BaZnGa [P63/mmc]
functional: DFT-PBEsol
in-plane ρ_0 × λ (⊥ c): 10.90 10⁻¹⁶ Ω m²
ρλ along the c-axis: 27.73 10⁻¹⁶ Ω m²
Poisson's ratio (Hill): 0.332
speed of sound (longitudinal, polycrystalline): 3.231 km s⁻¹
transverse wave speed c_T in a polycrystalline solid: 1.620 km s⁻¹
Debye temperature from elastic constants: 179.3 K

Ti4Zr [I4/m]
functional: DFT-HSE06
mean density of states in a window of roughly ±0.2 eV centred on E_F: 0.851 states/eV per atom
G_H: 51.06 GPa
Young's modulus (Voigt–Reuss–Hill average): 132.6 GPa
stiffness matrix element C11: 172.3 GPa
stiffness matrix element C12: 65.98 GPa
stiffness matrix element C13: 90.14 GPa

AgZnPO4 [I-4]
functional: PBEsol+U
static dielectric constant ε_0: 7.1

V8Rh [I4/mmm], -1.2% uniaxial strain along [001]
functional: DFT-r2SCAN
mean lateral strain ε_lat: 0.447 %

Ti3RuCN3 [Pmm2]
functional: GFN1-xTB (tight binding)
atomic volume: 9.2 Å³ per atom

TaAgPtPd [I-4m2]
functional: SevenNet-0 (machine-learned potential)
G_H: 56.65 GPa
Young's modulus (Voigt–Reuss–Hill average): 157.4 GPa
stiffness matrix element C11: 283.5 GPa
stiffness matrix element C12: 226.5 GPa
stiffness matrix element C13: 206.0 GPa
stiffness matrix element C33: 285.2 GPa

TiAlH6 [R-3], in the unit cell of CrAlH6
functional: DFT-r2SCAN
remark: doubtful: the run may have ended in a false, metastable or unconverged electronic or spin state; without LO-TO splitting
top zone-centre optical mode: 2189 cm^-1

BaGaSiF [P4/nmm]
functional: DFT-r2SCAN
remark: doubtful
mean density of states in a window of roughly ±0.2 eV centred on E_F: 0.100 states/eV per atom

AgGaGeS4 [I-4]
functional: DFT-HSE06
calculated minimum direct band gap: 3.225 eV
measured: AgGaGeS4 (orthorhombic Fdd2): band gap 2.84 eV (300 K)

In3AlP2Sb2 [Pmm2], in the unit cell of In3AlAs2Sb2
functional: DFT-r2SCAN
lowest ω_opt(Γ) (< 0 if imaginary): 40.83 cm^-1

YAuNiGe2 [I-4m2], in the unit cell of YCuNiGe2
functional: DFT-r2SCAN
resistivity ρ at 300 K: 16.2 micro-ohm cm

Mg3Ca [Fm-3m]
functional: DFT-r2SCAN
atomic volume: 26.0 Å³ per atom

YHOSe [P21/m], (001) in-plane biaxial strain of -4.5%, no out-of-plane cell relaxation
functional: MACE-MPA-0+D3(BJ) (machine-learned potential)
elastic strain energy: 38.52 meV/atom
average in-plane stress (tensile positive): -9.253 GPa

Ga4AlSbAs4 [R3m]
functional: DFT-PBEsol
calculated E_g: 0.00 eV

Li4CuNBrCl [Imm2], (010) in-plane biaxial strain of +1%, no out-of-plane cell relaxation
functional: r²SCAN+D4
average ε_∞: 3.989
direction-averaged n(0): 1.997

Al2In2N2PAs [P1]
functional: DFT-PBEsol
atomic volume: 17.4 Å³ per atom